First-principles data

vdW-DF2 gives monoclinic Hf$_2$IrO$_8$Ti in #12 (-1.5% (001) biaxial strain) a DOS near E$_F$ (about ±0.4 eV) of 0.334 states/eV per atom, a degree of spin polarisation around E$_F$ of -39.80 % and a largest local magnetic moment (spin contribution) of 0.602 μ_B.
TM gives cubic GaMo$_4$Se$_4$Te$_4$ in #216 (+0.75% (001) biaxial strain) a DOS near E$_F$ (about ±0.4 eV) of 0.551 states/eV per atom.
PBEsol gives orthorhombic Co$_2$B (dicobalt boride) in #70 (alternating spin-up and spin-down (100) planes) a DOS near E$_F$ (about ±0.4 eV) of 1.228 states/eV per atom, a largest local magnetic moment (spin contribution) of 0.950 μ_B and an energy relative to the ferromagnetically initialized state of 34.08 meV per Co atom. In the lab, Co2B (tetragonal CuAl2-type, I4/mcm) shows an ordered moment of 0.8 μB (for Co).
r2SCAN predicts that monoclinic Ag$_5$Mn$_3$ in #10 has a DOS near E$_F$ (about ±0.4 eV) of 0.442 states/eV per atom and a largest local magnetic moment (spin contribution) of 4.433 μ_B.
PBEsol predicts that cubic La$_2$SbSe in #227 has a DOS near E$_F$ (about ±0.4 eV) of 0.448 states/eV per atom.
PBEsol gives orthorhombic Fe$_3$Ir$_3$Pt in #63 a DOS near E$_F$ (about ±0.4 eV) of 1.183 states/eV per atom and a largest local magnetic moment (spin contribution) of 2.498 μ_B.
PBEsol predicts that Sc3Ti3Rh4In6 in Amm2 has a DOS near E$_F$ (about ±0.4 eV) of 0.627 states/eV per atom.
LDA gives Zr3Bi2Ga in Cmcm a DOS near E$_F$ (about ±0.4 eV) of 0.860 states/eV per atom.